At the hybrid DFT (HSE06) level, tetragonal BaPbO3 in I4/mcm (-2% biaxial strain in the (100) plane) shows a calculated band gap of 0.42 eV. According to hybrid DFT (HSE06), GaZn$_{3}$ScO$_{6}$ in R3m has a calculated band gap of 3.39 eV. At the DFT (LDA) level, ZrBaN$_{2}$ in I$\bar{4}$2d shows a calculated band gap of 2.08 eV. When ZrBaN2 (P4/nmm) is measured, the band gap is 1.97 eV (polycrystal, optical absorption edge). At the rev-vdW-DF2 level, CaAgCdSi2 in I-4m2 shows a calculated band gap of 0.00 eV. At the HSE03+SOC level, AlNiRuNb in I$\bar{4}$m2 (under 2 GPa pressure) shows a calculated band gap of 0.00 eV. According to hybrid DFT (HSE06), TiGeO$_{4}$ in I$\bar{4}$m2 (biaxially strained by -1.2% in the (110) plane) has a calculated band gap of 4.11 eV. At the LAK level, Ca6S5Se in C2/m shows a calculated band gap of 3.01 eV. According to hybrid DFT (HSE06), Ag2MnSnS4 in I-42m has a calculated band gap of 1.59 eV. As measured, Ag2MnSnS4 (monoclinic) has a band gap of 2.0 eV. At the hybrid DFT (HSE06) level, PbNi$_{3}$ in Pm$\bar{3}$m shows a calculated band gap of 0.00 eV. At the hybrid DFT (HSE06) level, SnSi$_{5}$N$_{8}$ in Pm shows a calculated band gap of 4.59 eV. According to hybrid DFT (HSE06), AgAu$_{3}$ in I4/mmm has a calculated band gap of 0.00 eV. According to DFT (r2SCAN), Zn$_{2}$AuLaGe in I4mm has a calculated band gap of 0.00 eV. According to DFT (PBEsol), cubic sodium antimonide has a calculated band gap of 0.47 eV. Experiment gives Na3Sb (α, P63/mmc) a band gap of 1.1 eV. At the DFT (r2SCAN) level, PbHfO$_{4}$ in I$\bar{4}$m2 shows a calculated band gap of 1.74 eV. At the r2SCAN+D3(BJ)-ATM level, wurtzite-stannite Cu$_{2}$MgSiSe$_{4}$ (uniaxially strained by -2.4% along [010]) shows a calculated band gap of 1.44 eV. According to B3PW91, PtCa$_{2}$H$_{4}$ in I4/mmm has a calculated band gap of 1.01 eV. According to hybrid DFT (HSE06), Sc$_{3}$YO$_{8}$ in Cm (biaxially strained by +1.6% in the (010) plane) has a calculated band gap of 5.22 eV. At the evGW0@r2SCAN level, GaIn$_{2}$Y$_{2}$N$_{5}$ in R$\bar{3}$m (biaxially strained by -1.5% in the (10$\bar{1}$0) plane) shows a calculated band gap of 2.10 eV. According to DFT (LDA), HgSO4 in Pmn21 has a calculated band gap of 1.37 eV. Measurements on HgSO4 (Pmn21) find a band gap of 4.13 eV (298 K, UV-Vis-NIR transmittance). At the DFT (PBEsol) level, InBa$_{2}$O$_{3}$Br in P4/nmm shows a calculated band gap of 2.03 eV. At the r2SCAN+rVV10 level, BiTaLi$_{2}$O$_{6}$ in R3 (biaxially strained by +1.5% in the (0001) plane) shows a calculated band gap of 2.10 eV. At the DFT (r2SCAN) level, YCu4Zn2 in I4/mmm (+2.25% biaxial strain in the (001) plane) shows a calculated band gap of 0.00 eV. At the DD-RSH-CAM level, Zn$_{5}$MgS$_{3}$Se$_{3}$ in P3m1 (biaxially strained by -1.2% in the (0001) plane) shows a calculated band gap of 3.42 eV. According to hybrid DFT (HSE06), Zn$_{3}$Pt$_{6}$Mo$_{2}$Cr in Cmmm (remark: not the ground state) has a calculated band gap of 0.00 eV.